PBEsol predicts that a neutral H interstitial defect (Hᵢ) in fluorite PuO₂ (simulation box of 24 atoms) has a total spin magnetic moment of the cell of 33 μ_B and a largest on-site spin moment of 3.763 μ_B. PBEsol predicts that a (001) slab of BaTeO₄ (#14) (slab thickness = 20.3 Å) has an IP of 5.40 eV. r2SCAN predicts that Sn2GeSi3C2 (Pm) has an average distance from Ge to the nearest atom of 2.025 Å and an average distance from Sn to the nearest atom of 2.279 Å. r²SCAN-L gives NbNiAl₂ (#123) an average DOS within approximately ±0.2 eV of the Fermi level of 0.439 states/eV per atom and a mean Fermi velocity ⟨v_F⟩ of 4.328 10⁵ m/s. HSE12s gives a (110) slab of ScAuAg (#123) (slab thickness = 5.0 Å) an electron work function of 3.82 eV. r2SCAN predicts that Al substituting for Sn in Y6CoSn2 (P31m) (1 in 6) has an energy of substitution of 1.21 eV. OFR2 predicts that a (0001) slab of Ru (#166) (slab thickness = 17.1 Å) has a γ_surf of 2.74 J/m². OFR2 predicts that Ga on the Sn site (Ga_Sn) in SnGe₄ (#88) (on 1 of 6 sublattice sites) (remark: doubtful: it includes the strain energy of another functional's geometry) has an energy of substitution of -0.05 eV. HSE06 gives a neutral He interstitial defect (Heᵢ) in Rb₂ReCl₆ (#225) (36-atom host supercell, chemical potentials taken from the elemental phases) (remark: not the ground state; doubtful: it includes the strain energy of another functional's geometry) an E_form of 0.27 eV. MACE-MPA-0 (machine-learned potential) gives a (001) slab of Ir₅Rh₄ (#71) (slab thickness = 17.1 Å) a γ_surf of 2.81 J/m². HSE06 gives a (100) slab of Zr₃W₃N₄ (#5) (slab thickness = 11.8 Å) an electron work function of 3.25 eV. B1WC predicts that a neutral Sb-on-As antisite (site 1 of 4) in Al7As4Sb3 (Cm) (28-atom cell) has a calculated widest DOS gap near the Fermi level E_F of 1.569 eV and a calculated E_LUMO − E_HOMO of 1.569 eV. As measured, Al7As4Sb3 (alloy, F-43m) has a band gap of 1.64 eV (film, photocurrent spectrum).